According to r2SCAN, Si: silicon with 1 As and 1 B added, and 3 Si removed, structure b7c446 has an E_rel (start = 0) of -0.41 eV.
At the r2SCAN+rVV10 level, monoclinic GaAlO3 in C2/m shows an average volume per atom of 9.9 Å³/atom.
According to r2SCAN, HfTeSe in No. 62 has an average volume per atom of 30.3 Å³/atom.
According to HSE06 defect energies in mass action, 4H-SiC, doped with 10^19.7 cm⁻³ Ga, grown at 2200 °C with anion share 1 and 10^−2.5 bar of hydrogen, annealed at 1950 °C (remark: hydrogen from H2 or its compound with the anion, whichever gives it the lower chemical potential) has a decimal logarithm of the hole number density per cubic centimetre of 17.70, a common logarithm of the solubility per cubic centimeter of 19.59 and a supersaturation Δμ of 0.0979 eV.
According to r2SCAN, Ba2NH3 in No. 156 has an average volume per atom of 18.8 Å³/atom.
At the band alignment (HSE06, as a correction to r2SCAN+rVV10) level, BeInF5(11-2) surface in No. 15 (against: InP) shows an electron injection barrier from InP at the most stable face (HSE06) of -0.15 eV, a HSE06 valence band offset (hole barrier) from InP at the most stable surface of 6.49 eV and a barrier height min(Φe, Φh) from InP at the HSE06 level of -0.15 eV.
At the r2SCAN level, InSnF3 in No. 148 shows a largest principal effective mass of holes of 0.96 m₀, a splitting between the top two valence bands at the VBM of 0.84 eV, a minimum energy separation to the next conduction band for states near the CBM of 0.77 eV, a smallest separation ΔE_min to the next band for near-edge hole states of 0.39 eV, a splitting between the spin-up and spin-down conduction band minima of 0.00 eV and an abs(Ev↑ − Ev↓) of 0.00 eV.
At the VASP (PBE) level, 40 um 4H-SiC (dopant conc. 2E+15 cm-3) shows a voltage at breakdown of 4040 V, an electron drift velocity at the breakdown field of 0.889 10⁷ cm/s and an Eth for impact ionization by holes of 3.27 eV.
At the r2SCAN+rVV10 level, CaZrTe in No. 139 (spin-unpolarized) shows an average volume per atom of 26.0 Å³/atom.
At the r2SCAN+rVV10 level, zinc-blende ZnS(110) surface in No. 216 shows a VBM depth below vacuum of 6.32 eV. Experimentally, it has an ionisation energy of 7.5 eV ((110) face, photoemission).
According to r2SCAN+rVV10, the (100) surface of cubic BaSnO3 in Pm-3m has a surface energy per unit area of 1.42 J m⁻².
According to r2SCAN, DyScS3(121) surface in No. 62 has a surface energy per unit area of 0.74 J m⁻².